crystal; space group; case; method; remark; result; experiment
Ba3NiO4; R-3c; substitutional lutetium impurity at the barium site, 1 in 12; vdW-DF2; -; "net spin moment of the cell 7 μB; largest spin moment on one atom 1.250 μB"; -
Na2C2PN; Pmm2; -; GGA-PBEsol; doubtful: the cell and its end members may not have kept one structure; energy of mixing from NaCN and NaCP in the Pmmn structure 76.85 meV/atom; -
SiS; Cmc21; sheet, 4 layers; HSE06+D3; -; ionization potential 5.37 eV; -
ordered LaFeGe0.5Si0.5; P4mm; neutral iron-on-germanium antisite, 24-atom cell; r²SCAN; doubtful: the cells may be in different spin or electronic states, so their differences needn't come from the stated change; "mean outward shift of the defect site's first shell of neighbours 0.036 Å; largest shift of a host atom 0.327 Å"; -
AgP3O8; C2/m; substitutional cadmium impurity at the silver site, 1 in 4; HSE; -; "theoretical widest gap near the Fermi level 3.011 eV; theoretical gap between filled and empty levels 1.255 eV; net spin moment of the cell 1 μB; largest spin moment on one atom 0.268 μB"; -
TbC3O6H3; R3m; -; HSE12s; -; largest spin moment on one atom 5.960 μB; ordered moment = 8.86 μB (for Tb, 1.5 K, neutron powder diffraction in a 3 T field)
CrAl12; Im-3; (001) surface, 3.7 Å film; PBEsol+DMFT; -; theoretical band gap 0.00 eV; -
RhSn4; P4/nbm; (100) surface, 12.6 Å film; r2SCAN+SOC; -; density of states within about 0.2 eV of the Fermi level 0.465 states/eV per atom; -
OsHCl6; C2/m; -; rev-vdW-DF2; -; energy of formation -0.51 eV per atom; -
TaTe2; -; substitutional niobium impurity at the tantalum site in a sheet, 1 in 12; mBEEF; -; work function 5.26 eV; -
LaAg2Zn2; I4/mmm; -; MACE-MPA-0 (machine-learned potential); -; "shear modulus (Hill average) 13.34 GPa; Young's modulus (Hill average) 37.21 GPa; elastic constant C11 67.77 GPa; elastic constant C12 47.64 GPa; elastic constant C13 57.78 GPa; elastic constant C33 71.50 GPa"; -
BaPd6Sb4; P-6m2; neutral antimony-on-palladium antisite (11-fold site), 33-atom cell; GGA-PBEsol; -; density of states within about 0.4 eV of the Fermi level 0.423 states/eV per atom; -
(11-20) ordered Cd0.2Zn0.8S0.4Se0.6 surface; R3m; 6.0 Å film; PET-OMat-S (machine-learned potential); -; surface energy 0.34 J/m²; -
(010) Zr5CN4 surface; Immm; 4.6 Å film; r2SCAN+D3(BJ)-ATM; -; surface energy 1.88 J/m²; -
Cu2Ti3O8; C2/m; substitutional antimony impurity at the titanium site (site 1 of 2), 1 in 6; HSE; not the ground state; "theoretical widest gap near the Fermi level 2.525 eV; theoretical gap between filled and empty levels 0.000 eV; net spin moment of the cell 3 μB; largest spin moment on one atom 0.698 μB"; -
TiCu6Al6; C2/m; substitutional zinc impurity at the aluminum site (site 2 of 3), 1 in 12; PET-OMat-S (machine-learned potential); -; substitution energy 0.37 eV; -